Calculated properties

| Crystal | Symmetry | Method | Result | experiment |
|---|---|---|---|---|
| trigonal NpInCsCl6 | P312, #149 | r²SCAN+rVV10 shifted to the HSE06 gap | refractive index n (λ → ∞) 1.77; electronic contribution to the dielectric constant 3.12; refractive index at 589 nm 1.87; Δn (long-wavelength limit) 0.091; optical birefringence at 589 nm 0.181; photon energy hν at the 1 per micron onset of direct absorption 2.38 eV | - |
| rhombohedral TcSrLi3N3 | R-3, #148 | r²SCAN shifted to the HSE06 gap | refractive index n (λ → ∞) 2.81; electronic contribution to the dielectric constant 7.89; refractive index at 589 nm 3.02; Δn (long-wavelength limit) 0.310; optical birefringence at 589 nm 0.207; photon energy hν at the 1 per micron onset of direct absorption 1.67 eV | - |
| Fe5(PO4)2(P2O7)2 | P21 | r²SCAN+U shifted to the HSE06 gap | refractive index n (λ → ∞) 1.79; electronic contribution to the dielectric constant 3.20; refractive index at 589 nm 1.83; Δn (long-wavelength limit) 0.034; optical birefringence at 589 nm 0.026; photon energy hν at the 1 per micron onset of direct absorption 1.48 eV | - |
| 4H-silicon carbide | - | r²SCAN shifted to the HSE06 gap | refractive index n (λ → ∞) 2.50; electronic contribution to the dielectric constant 6.25; refractive index at 589 nm 2.57; Δn (long-wavelength limit) 0.043; optical birefringence at 589 nm 0.051; Abbe number Vd 31 | refractive index = 2.64 (4H, at 600 nm), electronic permittivity = 6.56 (4H, in the basal plane); SiC (4-layer polytype, P63mc): size of the birefringence = 0.0543 (doped, at 584 nm, interference fringes in a prism) |